Compound & Symmetry & System & observed & Functional & Result \\
\hline
VB₄ (vanadium boride) & Immm & - & - & DFT (r2SCAN) & density 3.995 g/cm³; mean nearest-neighbor separation 1.843 angstrom; cell length a 2.904 angstrom; lattice parameter b 4.852 angstrom; cell length c 5.558 angstrom; mean distance between the vanadium site and the 12 closest atoms 2.207 angstrom \\
cubic TiS2 & Fd-3m & -1.6% uniaxial strain along [001] & TiS2 (P-3m1): band gap = 0.3 eV (give or take 0.1, an indirect gap, at an unstated temperature, by angle-resolved photoemission, on a nearly stoichiometric sample) & hybrid DFT (HSE06) & calculated band gap E_g 0.20 eV \\